First-principles data

## HfSnS2Se2 [P3m1]
PBE+D3(BJ) results
length of lattice vector a: 3.702 angstrom
unit-cell edge length c: 12.00 angstrom
crystal density: 6.055 g cm⁻³
average nearest-neighbor distance ⟨d_NN⟩: 2.607 angstrom
distance from tin to the closest atom in its first coordination shell: 2.598 angstrom
distance from tin to the furthest atom in its first coordination sphere: 2.688 angstrom

## TaS2, sheet
GGA-PBEsol results
length of lattice vector a: 3.329 angstrom
average nearest-neighbor distance ⟨d_NN⟩: 2.461 angstrom
height difference Δz between the highest and lowest atoms: 3.073 angstrom

## orthorhombic BaHfO6SrTi [Pmm2], -4.5% biaxial strain in the (001) plane
DFT-LDA results
length of lattice vector a: 5.373 angstrom
lattice parameter b: 5.377 angstrom
unit-cell edge length c: 4.317 angstrom
crystal density: 7.287 g cm⁻³
average nearest-neighbor distance ⟨d_NN⟩: 2.030 angstrom
distance from hafnium to the closest atom in its first coordination shell: 1.982 angstrom

## hexagonal Au5Sr [P6/mmm]
GGA-PBE results
length of lattice vector a: 5.691 angstrom
unit-cell edge length c: 4.681 angstrom
crystal density: 13.57 g cm⁻³
average nearest-neighbor distance ⟨d_NN⟩: 2.923 angstrom
distance from strontium to the closest atom in its first coordination shell: 3.285 angstrom
distance from strontium to the furthest atom in its first coordination sphere: 3.684 angstrom
expt.: a = 5.627, c = 4.616 Å (diffraction)

## tetragonal NbO5W [I4mm], at 6 GPa
GGA-PBEsol results
length of lattice vector a: 5.225 angstrom
unit-cell edge length c: 8.999 angstrom
crystal density: 4.823 g cm⁻³
average nearest-neighbor distance ⟨d_NN⟩: 1.852 angstrom
distance from niobium to the closest atom in its first coordination shell: 1.866 angstrom
distance from niobium to the furthest atom in its first coordination sphere: 1.916 angstrom

## tetragonal BiHf2LiO6 [P4/mmm]
GGA-PBE results
length of lattice vector a: 4.094 angstrom
unit-cell edge length c: 8.270 angstrom
crystal density: 8.014 g cm⁻³
average nearest-neighbor distance ⟨d_NN⟩: 2.211 angstrom

## tetragonal Al2O6SrZr [P4/mmm]
r²SCAN results
length of lattice vector a: 3.684 angstrom
unit-cell edge length c: 7.377 angstrom
crystal density: 5.453 g cm⁻³
average nearest-neighbor distance ⟨d_NN⟩: 1.979 angstrom
distance from aluminum to the closest atom in its first coordination shell: 1.818 angstrom
distance from aluminum to the furthest atom in its first coordination sphere: 1.871 angstrom

## cubic SrTl [Pm-3m]
GGA-PBE results
length of lattice vector a: 4.116 angstrom
expt.: a = 4.032 Å (CsCl type (B2), X-ray diffraction)

## ζ-Nb2O5, +1% uniaxial strain along [010]
GGA-PBE results
length of lattice vector a: 12.85 angstrom
lattice parameter b: 4.991 angstrom
unit-cell edge length c: 5.617 angstrom
crystal density: 5.044 g cm⁻³
average nearest-neighbor distance ⟨d_NN⟩: 1.865 angstrom
distance from niobium to the closest atom in its first coordination shell: 1.805 angstrom
expt.: Nb2O5 (C2/c): a = 12.73 Å (crystal structure determination, on the paper's own axes); unstrained Nb2O5 (B, C2/c): density 5.29 g/cm³ (X-ray)

## trigonal SSeZr [P-3m1]
PBE+D3(BJ) results
length of lattice vector a: 3.683 angstrom
unit-cell edge length c: 11.77 angstrom
crystal density: 4.859 g cm⁻³
average nearest-neighbor distance ⟨d_NN⟩: 2.621 angstrom

## tetragonal FeGa2Te4 [P-42m], +1% biaxial strain in the (001) plane
GGA-PBEsol results
remark: not the ground state
length of lattice vector a: 5.909 angstrom
unit-cell edge length c: 5.892 angstrom
crystal density: 5.696 g cm⁻³
average nearest-neighbor distance ⟨d_NN⟩: 2.585 angstrom
distance from iron to the closest atom in its first coordination shell: 2.558 angstrom
distance from iron to the furthest atom in its first coordination sphere: 2.558 angstrom

## Hf3MoN2 [Amm2]
GGA-PBE results
length of lattice vector a: 3.222 angstrom
lattice parameter b: 7.529 angstrom
unit-cell edge length c: 7.243 angstrom
crystal density: 12.46 g cm⁻³
average nearest-neighbor distance ⟨d_NN⟩: 2.151 angstrom
distance from hafnium to the closest atom in its first coordination shell: 2.168 angstrom